DFT results

Calculations on γ-Si3N4 in Fd-3m (+1.6% uniaxial strain along [001]) with r2SCAN yield a calculated lowest direct bandgap of 3.883 eV. In experiments on unstrained Si3N4 (Fd-3m), the band gap is 5.05 eV.
With HSE06, we obtain for Ca$_{2}$MgN$_{6}$C$_{6}$O$_{6}$ in R-3 a calculated lowest direct bandgap of 5.771 eV.
With HSE06+D3(BJ), we obtain for C$_{6}$H$_{4}$ClNO$_{2}$ in P1 (pressure: 1 GPa) a calculated lowest direct bandgap of 4.545 eV.
Calculations on LiSc2TaO6 in R3 (+1.5% biaxial strain in the (0001) plane) with GW (G0W0 from PBEsol) yield a calculated lowest direct bandgap of 6.258 eV.
With HSE06, we obtain for CaN2Ti in I-42d, No. 122 (with the lattice vectors of CaSnN2) a calculated lowest direct bandgap of 3.744 eV.
Calculations on GaAl$_{2}$BAs$_{4}$ in Amm2 with HSE06 yield a calculated lowest direct bandgap of 1.112 eV.
With DSH+SOC, we obtain for Ba$_{3}$Sb$_{2}$O$_{8}$ in R-3m (same cell size and shape as Ba$_{3}$As$_{2}$O$_{8}$) a calculated lowest direct bandgap of 6.383 eV.
With PBEsol+D3(BJ), we obtain for ordered Ge$_{0.5}$Si$_{0.5}$S$_{2}$ in I-4 (remark: doubtful: it relaxed to a cell whose proportions differ from the given one's by over 8%) a calculated lowest direct bandgap of 2.108 eV.